Computed values

Crystal	Symmetry	Case	Theory	Result	experiment
anti-Ruddlesden-Popper Ca4Sb2O	I4/mmm	-	DFT-HSE06	theoretical least direct gap 1.84 eV	-
β-tantalum oxynitride	-	-	DFT-HSE06	theoretical least direct gap 3.36 eV	smallest direct gap = 2.67 eV (powder, optical)
AgMoO2F4	P-1	-	DFT-r2SCAN	theoretical least direct gap 0.90 eV	-
PdIF	Pc	-	DFT-HSE06	theoretical least direct gap 1.41 eV	-
Be2Al2O5	Cmc2_1	-	DFT-HSE06	theoretical least direct gap 6.64 eV	-
KCuTe	P6_3/mmc	-	DFT-HSE06	theoretical least direct gap 1.66 eV	-
La2ZnO4	I4/mmm	-	DFT-HSE06	theoretical least direct gap 2.97 eV; density 6.62 g/cm³; energy above competing phases 94 meV/atom	-
Rb2Ni3O4	R-3m	-	DFT-HSE06	theoretical least direct gap 3.78 eV	-
La2AlMoO6	P21/c	-	DFT-r2SCAN	theoretical least direct gap 1.70 eV	-
Na2Al3Ti2O9	Cm	-	DFT-HSE06	theoretical least direct gap 2.04 eV	-
Cs3AgSn4	Ama2	-	DFT-PBE	theoretical least direct gap 0.92 eV	-
Sr2Lu6O11	Cmcm	-	DFT-HSE06	theoretical least direct gap 3.51 eV; density 8.79 g/cm³; energy above competing phases 118 meV/atom	-
Al2Se3	Cc	-	DFT-HSE06	theoretical least direct gap 2.92 eV	band gap = 3.1 eV
hexagonal FeInO3	-	-	DFT-HSE06	theoretical least direct gap 3.09 eV; density 6.19 g/cm³	-
ScCrO3	R-3	-	DFT-HSE06	theoretical least direct gap 4.78 eV	-
Rb2CuInCl6	Fm-3m	-	DFT-HSE06	theoretical least direct gap 1.25 eV	-
SrBiO2Br	P21/m	-	DFT-HSE06	theoretical least direct gap 4.92 eV	-
LiMgAlF6	P-31c	-	DFT-HSE06	theoretical least direct gap 10.34 eV	-
WICl2	Amm2	-	HSE06+D3	theoretical least direct gap 2.30 eV; density 5.74 g/cm³	-
La2CCl2	P-3m1	spin-paired calculation	DFT-PBE	theoretical least direct gap 0.52 eV	-
Rb4TeBr2	I4/mmm	-	DFT-HSE06	theoretical least direct gap 2.82 eV	-
HgP2	Pna21	-	DFT-HSE06	theoretical least direct gap 2.10 eV	-
RbRuOF4	P21/m	-	r²SCAN+rVV10	theoretical least direct gap 1.50 eV	-
PdTeCl	Pnma	-	HSEsol	theoretical least direct gap 0.97 eV; density 6.22 g/cm³; energy above competing phases 14 meV/atom	-
stannite Cu2CdSiTe4	-	-	DFT-HSE06	theoretical least direct gap 1.29 eV	-
RbLuO2	R-3m	-	DFT-HSE06	theoretical least direct gap 5.16 eV	-
Na2HgSnSe4	I-42m	-	r²SCAN+rVV10	theoretical least direct gap 1.11 eV	-
LiBF4	I-42m	-	r²SCAN0	theoretical least direct gap 12.89 eV; density 2.54 g/cm³; energy above competing phases 33 meV/atom	LiBF4 (orthorhombic): density = 1.967 g/cm³
LuAcWO6	P6_322	-	DFT-HSE06	theoretical least direct gap 4.66 eV	-
Rb2KBiF6	Fm-3m	-	DFT-HSE06	theoretical least direct gap 6.21 eV	-
Pb2Cl3F	C2	-	DFT-HSE06	theoretical least direct gap 4.83 eV; density 5.33 g/cm³	-
KLaPt2S6	C2/m	-	DFT-HSE06	theoretical least direct gap 2.21 eV	-